Task: estimate the vdW-DF-C09 result for chalcopyrite CuAlS2.
Answer: computed widest gap near the Fermi level 2.054 eV and computed gap between filled and empty levels 2.054 eV
Experiment gives it a band gap of 3.49 eV (chalcopyrite).

Task: estimate the r2SCAN result for Ca2Y4HfTiP8 (space group C2/m, #12).
Answer: density of states within about 0.4 eV of the Fermi level 0.156 states/eV per atom and energy of mixing from CaY2HfP4 and CaY2TiP4 in the P2/m structure 1.583 meV/atom

Q: What does r2SCAN give for the neutral point defect C(Al) in LaMn2Al2C (space group P4/mmm, #123) (24-atom cell)?
A: The density of states within about 0.4 eV of the Fermi level is 0.531 states/eV per atom and the spin polarisation near the Fermi level is 9.82 %.

Task: estimate the optB88-vdW result for the neutral point defect V(Pt) in Pt2Pd4B (space group Fddd, #70) (28-atom cell).
Answer: density of states within about 0.4 eV of the Fermi level 0.931 states/eV per atom

Task: estimate the PET-OMAD-S (machine-learned potential) result for Mg2InN (space group P6_3/mmc, #194).
Answer: lowest optical phonon at the zone centre (negative if imaginary) 31.80 cm⁻¹

Q: What does r2SCAN give for a neutral Sb-on-Bi antisite (site 1 of 2) in GeBiSbTe4 (space group P2) (28-atom cell, from the pure elements)?
A: The formation energy is 0.26 eV.

Task: estimate the r2SCAN result for the (110) surface of La2InGe (space group Amm2) (9.4 Å film).
Answer: surface energy 0.81 J/m2

Q: What does r2SCAN give for the Mg3Pd4Al2(10-10) surface (space group P-3m1, #164) (11.3 Å film)?
A: The density of states within about 0.2 eV of the Fermi level is 0.342 states/eV per atom.

Task: estimate the r2SCAN result for the Sn6AsTe3S2(010) surface (space group C2/m, #12) (19.1 Å film).
Answer: mean distance to the nearest neighbour 2.824 Å, distance between the film's outermost nuclei 17.58 Å and shortest distance between two atoms 2.663 Å

Task: estimate the r2SCAN result for the YNi2Zn(001) surface (space group Pmma, #51) (6.5 Å film).
Answer: mean distance to the nearest neighbour 2.487 Å, distance between the film's outermost nuclei 4.277 Å and shortest distance between two atoms 2.425 Å

Task: estimate the HSE06 result for the (101) surface of La3Ti2N6 (space group I4/mmm) (7.7 Å film).
Answer: computed band gap 0.00 eV

Task: estimate the HSE12s result for the CoPt2Ni3(10-10) surface (space group P-3m1, #164) (6.8 Å film) (remark: doubtful: the run may have ended in a false, metastable or unconverged electronic or spin state).
Answer: net magnetic moment 0.98 μB/atom

Q: What does rev-vdW-DF2 give for W2Mo2STe7 (space group Cm, #8)?
A: The volume is 24.8 Å³/atom.

Q: What does r2SCAN give for Sc8InS4 (space group I4/m, #87)?
A: The density of states within about 0.4 eV of the Fermi level is 0.609 states/eV per atom.

Q: What does HSE06 give for chalcopyrite ZnSnAs2?
A: The computed widest gap near the Fermi level is 0.658 eV and the computed gap between filled and empty levels is 0.658 eV.
When it is measured, the band gap is 0.65 eV.

Q: What does r2SCAN+rVV10 give for MnFeSi2 (space group Fm-3m, #225)?
A: The density of states within about 0.4 eV of the Fermi level is 0.708 states/eV per atom.

Q: What does TASK give for MgCdSn2O6 (space group R3, #146)?
A: The hole mass (harmonic mean over directions) is 2.079 m_e.

Task: estimate the optPBE-vdW result for the TaNb3Mo(010) surface (space group P-1, #2) (10.3 Å film).
Answer: work function 3.90 eV

Task: estimate the r2SCAN result for the Hf2Ge(100) surface (space group I4/mcm, #140) (13.1 Å film).
Answer: surface energy 2.58 J/m2

Task: estimate the PET-MAD-S 1.6 (machine-learned potential) result for Nb5Bi (space group Cmmm, #65).
Answer: bulk modulus 142 GPa

Q: What does PBEsol give for CuAlSnSe4 (space group Imma, #74)?
A: The computed gap between filled and empty levels is 0.109 eV.

Task: estimate the HSE06 result for the point defect Se(Te) in Sc6CrTe2 (space group P-62m, #189) (1 in 6).
Answer: substitution energy -0.40 eV

Task: estimate the HSEsol result for Hf3Zr3GaBi2 (space group P-62m, #189).
Answer: density of states within about 0.4 eV of the Fermi level 0.302 states/eV per atom

Task: estimate the MS0 result for the point defect Sb(Ni) in NiCo2S4 (space group I4_1/amd, #141) (1 in 4).
Answer: density of states within about 0.4 eV of the Fermi level 0.425 states/eV per atom